BaAlSi (#187) / DFT-r2SCAN / atomic volume: 27.9 Å³ per atom
NV⁻ in diamond with cap Ge at (−1, −1, +0.5)% strain, 3.55% ¹³C / VASP (PBE) and PyCCE / isotropic hyperfine coupling of ¹³C at C1: 105 MHz / number of nuclear spins usable as memories per center: 1.04 / T2*: 0.881 µs / Hahn-echo coherence time T2: 0.284 ms
Ca2Mg3ZnN4 (#164) / DFT-HSE06 / calculated smallest direct band-gap energy Eg,dir: 2.88 eV
Na3IrCl6 (#163) / DFT-HSE06 / calculated energy gap: 3.78 eV
Sr2Ir (#164), (0001) surface plane / DFT-PBE / γ_surf: 0.13 J/m^2
−2% strained surface of H3CO–Si–O–Si(CH2)–OH dimers / Quantum ESPRESSO (PBE, equivalent core) / shift of the oxygen 1s core level: 0.39 eV / Si 2p binding energy shift of the left atom: 1.88 eV / Si 2p chemical shift for the right-hand atom: 1.88 eV
Cs2SnO3 (#63) / vdW-DF-cx / net magnetic moment μ: 0.00 μ_B/atom
PdTa2S6 (C2/m) / r2SCAN+rVV10 / energy of exfoliation: 22.2 meV/Å^2
KSmSe2 (#166), interstitial hydrogen atom (H_i) / the study of a defect (r2SCAN+rVV10, against HSE06's band edges) / defect formation energy at mid-gap under the most favorable growth conditions: 1.78 eV
Ba3Pd8 (#115) / DFT-r2SCAN / atomic volume: 22.3 Å³ per atom
BaBiO2Cl (#63) / DFT-HSE06 / calculated energy gap: 4.34 eV; vs experimental value: band gap 3.71 eV (powder, UV-vis diffuse reflectance)
SrAl2O4 (#4) / DFT-r2SCAN / net magnetic moment μ: 0.00 μ_B/atom
Rb3BaAu2Sn2 (#166), spin-unpolarized / DFT-PBE / crystallographic density Dx: 4.51 g/cm3 / cohesive energy per atom: 2.45 eV atom⁻¹ / DOS at the Fermi level: 1.18 per eV per atom
LaCu2 (P6/mmm) / DFT-r2SCAN / crystallographic density Dx: 7.13 g/cm3 / cohesive energy per atom: 4.10 eV atom⁻¹ / DOS at the Fermi level: 0.578 per eV per atom
RbBaPt4 (#216), (110) surface plane / DFT-PBE / electron work function: 2.81 eV
Cs6Gd4O9 (P-3m1) / DFT-r2SCAN / net magnetic moment μ: 0.00 μ_B/atom